Computed values

Formula & Space group & Case & measured & Functional & Result \\
\hline
Mg2SSe & R-3m & at p = 2.5 GPa & - & PBEsol & computed E_g^dir 2.800 eV \\
HgO2Zn & C2/c & (001)-plane biaxial strain: -4.5% & - & HSE06 & computed E_g^dir 2.278 eV \\
Al2AsSb & R3m & [11-20] axis strained by +1%, remaining dimensions unchanged & - & vdW-DF-cx & computed E_g^dir 0.482 eV \\
AgCl6NaSn2 & R3 & - & - & HSE06 & computed E_g^dir 4.458 eV \\
wurtzite BeO & P63mc & +1.8% shear strain between [0001] and [1-100] & unstrained BeO (wurtzite, P63mc): band gap = 10.6 eV & r²SCANh & computed E_g^dir 9.406 eV \\
Ca5MgSSe5 & Cm & - & - & WC & computed E_g^dir 2.685 eV \\
Pt2S8Se2Sn3 & P3m1 & -1.5% axial strain in the [11-20] direction & - & HSE06+D3(BJ) & computed E_g^dir 2.076 eV; ΔE vs. the undeformed cell 2.165 meV atom⁻¹; uniaxial stress σ (positive in tension) -2.274 GPa \\
K2NiF4-type Ba2O4Zr & - & (001)-plane biaxial strain: -1.5% & - & HSE06 & computed E_g^dir 4.949 eV; ΔE vs. the undeformed cell 5.846 meV atom⁻¹; avg. in-plane stress (+ = tension) -3.835 GPa \\
Cd3O4Zn & Pmmm & - & Cd3O4Zn (alloy, Fm-3m): optical gap = 2.8 eV & HSEsol & computed E_g^dir 0.962 eV \\
Mg3SeTe3Zn & Cm & - & - & GLLB-SC & computed E_g^dir 2.994 eV \\
Al5C3N & P63mc & (10-10)-plane biaxial strain: +1.5% & - & HSE12s & computed E_g^dir 2.461 eV \\
GeO5Sr3 & P-43m & at p = 10 GPa & - & LDA & computed E_g^dir 2.484 eV \\
Hg2Mg2S3Se & R3m & - & - & HSE06 & computed E_g^dir 1.125 eV \\
GeSi3Sn6 & R3m & at p = 1.5 GPa & - & HSE06 & computed E_g^dir 0.235 eV \\
Sr2PbO4-type cadmium stannate & - & (100)-plane biaxial strain: -1.2% & - & r²SCAN & computed E_g^dir 1.185 eV \\
ZB indium phosphide & - & - & band gap = 1.35 eV (300 K) & QSGW & computed E_g^dir 1.548 eV \\
CaH6Mg2 & P4/mmm & - & - & LAK & computed E_g^dir 3.032 eV \\
B3Ca4LaO10 & Cm & at p = 5 GPa & - & RS-DDH & computed E_g^dir 7.711 eV \\
Al3BiP2 & P-4m2 & cell parameters taken from Al3P2Sb & - & HSE06 & computed E_g^dir 0.725 eV \\
Sc3In2Al2N7 & R-3m & - & - & r²SCAN & computed E_g^dir 1.591 eV \\
cubic boron arsenide & F-43m & (110)-plane biaxial strain: -1% & unstrained BAs (zinc blende, F-43m): smallest direct gap = 4.12 eV (300 K, spectroscopic ellipsometry) & HSE06 & computed E_g^dir 4.035 eV; ΔE vs. the undeformed cell 3.341 meV atom⁻¹; avg. in-plane stress (+ = tension) -3.935 GPa \\
Al2PAs & P-4m2 & - & - & HSE06 & computed E_g^dir 2.145 eV \\
AgBSe2 & I-42d & - & - & HSE06 & computed E_g^dir 2.647 eV \\
CdMgS2 & R3m & at p = 6 GPa & - & HSE12 & computed E_g^dir 3.555 eV \\
α-quartz germanium dioxide & P3121 & (0001)-plane biaxial strain: -3% & unstrained GeO2 (hexagonal, quartz type, P3121): band gap = 6.6 eV & DD-RSH-CAM & computed E_g^dir 7.902 eV \\
Hf3PtS3Se5 & P3m1 & - & - & B3LYP & computed E_g^dir 1.997 eV \\
r-boron nitride & R3m & -1.5% axial strain in the [11-20] direction & BN (hexagonal (h-BN), P63/mmc): smallest direct gap = 6.45 eV (film, doped, 300 K, photocurrent excitation spectroscopy) & rMGGAC & computed E_g^dir 5.854 eV \\
B3 aluminum antimonide & - & shear strain of +2.25% between the [110] and [001] directions & unstrained AlSb (F-43m): smallest direct gap = 2.22 eV (300 K, optical) & HSE06 & computed E_g^dir 2.150 eV; ΔE vs. the undeformed cell 1.919 meV atom⁻¹; shear stress component 0.931 GPa \\
O6PSbSr & P312 & - & - & HSE06 & computed E_g^dir 5.546 eV \\
Li2GeSe2Te & Imm2 & - & - & GAM & computed E_g^dir 1.155 eV \\
CsScSe2 & R-3m & - & - & vdW-DF-C09 & computed E_g^dir 1.954 eV \\
Ba4Se3Te & I4/mmm & +1% uniaxial strain along [110], other dimensions held & - & PBE0 & computed E_g^dir 3.321 eV \\